According to AM05, a neutral In interstitial in InCoTiSe3 (P21/m) (36-atom cell) has a DOS near EF (about ±0.4 eV) of 0.548 states/eV per atom, a spin polarization P close to the Fermi level of -21.93 %, a total magnetic moment per cell of 5.233 μB and a largest atomic spin magnetic moment of 1.000 μB.

At the GW (G₀W₀@r2SCAN) level, Ga2Te5 (#36) shows a calculated band gap Eg of 1.32 eV. When Ga2Te5 (I4/m) is measured, the smallest direct gap is 1.36 eV (film, optical absorption corrected for scattering).

At the DFT-LDA level, Ba3HfZr2P6 (C2/m) shows a DOS near EF (about ±0.4 eV) of 0.236 states/eV per atom.

At the r²SCAN level, the (0 1 0) CuGa2AsSe2 surface (#36) (6.8 Å thick film) shows a CBM depth below vacuum of 3.98 eV.

At the r2SCAN+D3(BJ)-ATM level, Te substituting for Sc in wolframite-type ScTaO4 (P2/c) (1 in 8) shows a calculated largest eigenvalue gap in the neighborhood of the Fermi level of 2.423 eV and a calculated HOMO-LUMO energy gap ΔEHL of 1.045 eV.

According to HISS, V5Pd (#12) has a calculated band gap Eg of 0.00 eV.

According to r²SCAN, Ta substituting for W in WMoPd4 (P4/mmm) (1 in 9) (remark: doubtful) has a substitutional energy of -1.09 eV.

At the TM level, the neutral zinc vacancy (site 4 of 4) in ordered Cd0.125Zn0.875O (#25) (32-atom simulation cell) (remark: doubtful: the moment doesn't fit the electron count, so bands are partly filled on this k-mesh) shows a total magnetic moment per cell of 1.709 μB and a largest atomic spin magnetic moment of 0.298 μB.

At the rev-vdW-DF2 level, BaMgGe (#63) shows a DOS near EF (about ±0.4 eV) of 0.288 states/eV per atom.

According to HSE, the (10-11) CoNi2Al2 surface (#166) (9.1 Å thick film) has a DOS near EF (about ±0.2 eV) of 0.289 states/eV per atom, a spin polarization P close to the Fermi level of -1.70 % and a largest atomic spin magnetic moment of 1.647 μB.

According to r2SCAN+SOC, a two-dimensional structure of ordered GeS0.375Se0.375Te0.25 (#8) (2-layer) (remark: doubtful) has a CBM depth below vacuum of 3.54 eV.

According to HSE, the (110) surface of TaMo2 (P4/mmm) (4.5 Å film) has an E_vac − EF of 4.53 eV.

At the HSEsol level, the (1 0 0) LaAuO3 surface (#11) (15.3 Å thick film) shows a CBM depth below vacuum of 1.97 eV.

According to MACE-MPA-0 (machine-learned potential), neutral carbon at an interstitial site in Fe3GaSi2 (#191) (pure-element reservoirs, 36-atom supercell) has a formation energy E_f of 1.62 eV.

According to SOGGA, Ga substituting for Cd in Y2CdGe2 (P4/mbm) (1 in 6) has a DOS near EF (about ±0.4 eV) of 0.308 states/eV per atom.

At the vdW-DF2 level, gallium on the zinc site (site 3 of 5) in MgZn5S5Se (#6) (1/20 substitution) shows a calculated largest eigenvalue gap in the neighborhood of the Fermi level of 1.587 eV and a calculated HOMO-LUMO energy gap ΔEHL of 0.000 eV.